Calculated properties

PBEsol run on BiF2Cl in Cmcm, (001) surface, 3.6 Å film finished: EA = 5.04 eV
HSE06 run on Ba2ThCu2S5 in #12 finished: cell parameter a = 13.68 Å, cell length b = 4.141 Å, lattice constant c = 9.456 Å, density = 5.460 g/cm^3, mean distance to the closest neighbouring atom = 2.547 Å, lattice angle β of the conventional cell = 115.6 degrees; vs experimental value: a = 13.562, b = 4.116, c = 9.355 Å (100 K, X-ray diffraction, on the paper's own axes)
HSE06 run on Al4AsSb3 in #121, neutral As self-interstitial (As_i), 32-atom host supercell finished: theoretical largest energy gap near the Fermi level = 0.818 eV, theoretical energy separation between the highest filled and lowest empty states = 0.000 eV
r2SCAN+rVV10 run on IrCo(11-20) slab in #187, thickness t = 5.3 Å finished: mean density of states in a window of roughly ±0.2 eV centred on E_F = 1.080 states/eV per atom, electron spin polarization in an energy window around E_F = -28.71 %, maximum spin magnetic moment on a single atom = 2.204 Bohr magnetons